Calculated properties

Formula & Symmetry & Theory & Calculated band gap [eV] & experiment \\
\hline
3R-AlAgO2 & - & r2SCAN meta-GGA & 1.9 & band gap = 3.2 eV (3-layer polytype, powder, diffuse reflectance) \\
Sc2BiSbO6 & R3 & HSE06 hybrid DFT & 4.3 & - \\
Ga3InSb4 & Pmn2_1 & HSE06 hybrid DFT & 0.7 & Ga0.75In0.25Sb (alloy, F-43m): band gap = 0.5 eV (polycrystal, 300 K, electrical and optical) \\
beta-Mo3Fe2O12 & - & r2SCANh & 3.5 & - \\
Cu3TaPo3Se & R3m & HSE06 hybrid DFT & 1.4 & - \\
SnAl2S4 & Fddd & r2SCAN+rVV10 & 2.2 & - \\
RuPtBi12Y2O24 & P-1 & HSE06 hybrid DFT & 2.1 & - \\
Li2CuF4 & Fd-3m & HSE06 hybrid DFT & 3.9 & - \\
NbScSr2O6 & P2_1/c & HSE06 hybrid DFT & 4.6 & - \\
La2O6S & C2/c & DD-r2SCANH with spin-orbit coupling & 8.2 & band gap = 5.3 eV (monoclinic) \\
TlAcW2O8 & I-4 & HSE06 hybrid DFT & 4.5 & - \\
ZrCaLi2F8 & I-4m2 & HSE06 hybrid DFT & 8.8 & - \\